- InSbSe$_{3}$ (R3m, no. 160), under 8 GPa: PBEsol cell parameter a 3.921 Å, lattice parameter c 24.65 Å, mass per unit volume 7.188 g/cm3, ⟨d$_{NN}$⟩ 2.712 Å, shortest Se–neighbor distance in the first coordination shell 2.684 Å, longest Se–neighbour distance in the first coordination sphere 2.864 Å; vs observed: InSbSe3 (α, orthorhombic) at ambient pressure: density = 6.16 g/cm³
- FeMoSi$_{2}$ (P2$_{1}$, no. 4): PBEsol cell parameter a 4.653 Å, lattice parameter b 4.622 Å, lattice parameter c 4.682 Å, mass per unit volume 6.861 g/cm3, ⟨d$_{NN}$⟩ 2.330 Å, β (conventional cell) 91.16 degrees
- O1-LiTiS$_{2}$: PBEsol cell parameter a 3.388 Å, lattice parameter c 6.180 Å, mass per unit volume 3.215 g/cm3, ⟨d$_{NN}$⟩ 2.469 Å; vs observed: a = 3.435, c = 6.18 Å (filled CdI2 type)
- CdSnSb2 (R3m), -4.5% biaxial strain in the (0001) plane: PBEsol cell parameter a 4.414 Å, lattice parameter c 23.22 Å, mass per unit volume 6.033 g/cm3, ⟨d$_{NN}$⟩ 2.746 Å, shortest Sb–neighbor distance in the first coordination shell 2.688 Å, longest Sb–neighbour distance in the first coordination sphere 2.851 Å
- cubic K3Sb (Fm-3m), at 1.5 GPa: PBEsol cell parameter a 8.137 Å, mass per unit volume 2.947 g/cm3, ⟨d$_{NN}$⟩ 3.523 Å, shortest Sb–neighbor distance in the first coordination shell 3.523 Å, longest Sb–neighbour distance in the first coordination sphere 3.523 Å, relative volume change -8.130 %; vs observed: K3Sb (Fm-3m) at ambient pressure: a = 8.493 Å (powder); K3Sb (cubic, BiF3 type, Fm-3m) at ambient pressure: density = 2.59 g/cm³ (X-ray density)
- HfZr$_{5}$N$_{6}$ (P2/m, no. 10), +2.4% biaxial strain parallel to (001): PBEsol cell parameter a 5.700 Å, lattice parameter b 3.289 Å, lattice parameter c 7.719 Å, mass per unit volume 8.246 g/cm3, ⟨d$_{NN}$⟩ 2.277 Å, shortest Zr–neighbor distance in the first coordination shell 2.279 Å
- Na$_{3}$Mn$_{2}$O$_{4}$ (Fddd, no. 70): PBE+U cell parameter a 5.923 Å, lattice parameter b 11.26 Å, lattice parameter c 15.69 Å
- CoAgZn$_{2}$ (P4/mmm, no. 123): PBE cell parameter a 2.864 Å, lattice parameter c 6.815 Å, mass per unit volume 8.841 g/cm3, ⟨d$_{NN}$⟩ 2.573 Å, shortest Zn–neighbor distance in the first coordination shell 2.494 Å, longest Zn–neighbour distance in the first coordination sphere 2.910 Å